Calculated properties

Crystal	Symmetry	Case	Theory	Remark	Result	expt.
CH₃Cl	Cmc2₁, no. 36	under 4.5 GPa	HSE06+D3	-	V/N 9 Å3/atom	-
AlAs₂B₅N₄	R3, no. 146	-	SCAN	doubtful: it includes the strain energy of another functional's geometry	ΔEf -0.5 eV/atom	-
CsCl-type CoTi	-	-	MGGAC	-	net magnetization 0.5 μB/atom	-
manganese disilicide (MnSi₂)	Fm3̄m, no. 225	-	SCAN	-	V/N 14 Å3/atom	-
Ca4Al4P4CN3	I4mm	on the lattice of Ca4Fe4P4CN3	PBEsol	-	average nearest-neighbor distance ⟨dNN⟩ 1.935 Å; Al-site bond length averaged over the 4 nearest neighbours 2.323 Å	-
ZnCu2Al2Te6	P1	-	r2SCAN	-	density of electronic states g(E) within roughly 0.4 eV on either side of the Fermi level 0.443 states/eV per atom	-
AuCoSn	I4/mmm, no. 139	-	r2SCAN	-	unit-cell parameter a 4.056 Å; length of lattice vector c 12.45 Å; density 12.15 g/cm^3; average nearest-neighbor distance ⟨dNN⟩ 2.657 Å; minimum first-shell coordination distance d_min of Au 2.649 Å; longest Au–X distance (X = first-shell neighbor) 2.868 Å	-
AlBi₂IS₄	C2/m, no. 12	-	PBEsol	-	lowest photon energy hν with α ≥ 10 μm⁻¹ 2.260 eV; reflectance (589 nm) 38.02 %; 589 nm refractive index 4.200; k (589 nm) 0.256; 193 nm refractive index 1.617; k (193 nm) 1.382	-
AuBr₃FeI	P1, no. 1	-	rev-vdW-DF2	-	ΔEf -0.5 eV/atom	-
C20H17ClN2O4	P1	at 8 GPa	r2SCAN+D3(BJ)	-	V/N 8 Å3/atom	C20H17ClN2O4 (P1) at ambient pressure: volume = 10.29 Å³/atom (296 K, diffraction)
Pd9AuSn2	P4/mmm	-	PBEsol	-	softest optical mode frequency at q = 0 (negative if unstable) 62.88 cm-1	-
Ta3Mn7FeAl	P3m1	-	PBEsol	-	calculated energy band gap 0.0 eV	-
Fe4Ni3	I4/mmm	-3.6% uniaxial strain along [001]	PBEsol	doubtful: two programs disagree under PBEsol	spin polarisation near the Fermi level -15.13 %	-
Cu₂H₁₂SiSn	P1̄, no. 2	-	LDA+U	-	density of electronic states g(E) within roughly 0.4 eV on either side of the Fermi level 0.116 states/eV per atom	-
alpha-tetrathiafulvalene (C₆H₄S₄)	P2₁/c, no. 14	-	DD-r2SCANH	-	calculated energy band gap 3.1 eV	-
Ag₂PdS	Cmcm, no. 63	-	MACE-MPA-0 (machine-learned potential)	-	Voigt–Reuss–Hill shear modulus 12.89 GPa; Young's modulus (Voigt–Reuss–Hill average) 36.48 GPa; Voigt-Reuss-Hill Poisson ratio ν_VRH 0.415; speed of sound (longitudinal, polycrystalline) 3.276 km s⁻¹; transverse elastic wave velocity in the polycrystal 1.251 km s⁻¹; elastic-constant Debye temperature TD 161.7 K	-